Ti2ZrZn3N6 (P31m) | r2SCANh | ΔHf: -1.07 eV atom⁻¹
WTa9 (Cmmm) | r²SCAN | ΔHf: -0.01 eV atom⁻¹
Mg3B6C (P6/m) | r²SCAN | ΔHf: -0.05 eV atom⁻¹
tsumgallite (GaO2H) | PBE0 | ΔHf: -1.64 eV atom⁻¹; vs experimental value: formation enthalpy -705.1 kJ/mol, or -1.827 eV/atom (powder, from solubility measurements and heat-capacity entropy)